Computed values

Crystal; Space group; System; Functional; Remark; Volume [Å3/atom]; measured
YAuSSe; Cmm2, #35; -; r²SCAN+SOC; -; 22.8; -
RbSrCO3F; P-6m2, #187; -; GGA-PBEsol; -; 16.4; volume 16.65 Å³/atom (293 K, diffraction)
Sr2PtH4; I4/mmm; -; BEEF-vdW; -; 15.4; -
Al2Ga2S5Se; C2, #5; -; GGA-PBEsol; -; 18.1; -
body-centered cubic Nb; -; under biaxial strain of -1% in the (001) plane; SG4; -; 17.3; unstrained Nb (Im-3m): volume 18.56 Å³/atom (diffraction)
MoIn; P21/m, #11; -; rMS-RPBEl; -; 18.6; -
CdZn4SSe4; Imm2, #44; -; r²SCAN; -; 23.2; -
A15 V3Ga; -; under biaxial strain of +3% in the (001) plane; r²SCAN; -; 13.8; -
Ir2CuZn; P4mm, #99; -; PET-MAD-S 1.6 (machine-learned potential); -; 13.4; -
TiCoCuGa; F-43m, #216; external pressure of 4 GPa; PET-OMat-S (machine-learned potential); -; 12.7; -
Ta3Ir5; Amm2, #38; external pressure of 12 GPa; GGA-PBEsol; -; 14.6; -
Zr4SiGe; I422; -; GGA-PBEsol; -; 19.1; -
CsRbMg2Bi2; P4mm, #99; -; GGA-PBEsol; -; 36.4; -
3R-MoS2; R3m; +1.5% uniaxial strain along [11-20]; GFN1-xTB (tight binding); doubtful: it relaxed to a cell whose proportions differ from the given one's by over 8%; 18.0; unstrained MoS2 (R3m): volume 17.73 Å³/atom (diffraction)
Nb2Co; I4/mmm, #139; -; GGA-PBEsol; -; 15.1; -
TiMo2RuN4; P-3m1, #164; -; r²SCAN+SOC; -; 9.9; -
HfSnO4; Cmmm, #65; -; r²SCAN; -; 12.4; -
Pd3Zn; Pmmm, #47; -; vdW-DF-cx; -; 14.4; -
Ti2PdAl3; R-3m; -; PET-OMat-S (machine-learned potential); -; 15.9; -
Rb2PdAsP; P21/m, #11; under biaxial strain of +1.2% in the (001) plane; r²SCAN; -; 30.3; -
Al3BP3Sb; P3m1, #156; external pressure of 4 GPa; GGA-PBEsol; -; 19.0; -
Ca2AuAs; Fm-3m, #225; -; PET-OMAD-S (machine-learned potential); -; 22.8; -
Ra2TeF2; I4/mmm, #139; -; PET-MAD-S 1.6 (machine-learned potential); -; 31.1; -
Ga2AlP3; I-4m2; +1% biaxial strain in the (001) plane; PET-OMat-S (machine-learned potential); -; 21.1; -
CsK2Bi; Fm-3m; -; PET-OMAD-S (machine-learned potential); -; 41.0; -
HfAl2Si; I-4m2; -; GGA-PBEsol; -; 15.9; -
Li2Ag2SeS; Pm, #6; -; MS1; -; 18.8; -
HfB; Cmcm, #63; -; HSEsol+SOC; -; 12.7; -
Pd2CuIn; P4/mmm, #123; -; vdW-DF3-opt2; -; 15.3; -
MgGa2HfO6; R3, #146; uniaxially strained by -2.4% along [11-20]; MACE-MPA-0 (machine-learned potential); -; 10.8; -
CsNO3; R32, #155; -; LDA; -; 20.8; CsNO3 (P31): volume 18.00 Å³/atom (diffraction)
TaAlC2; P4/mmm, #123; -; HISS+SOC; -; 10.3; -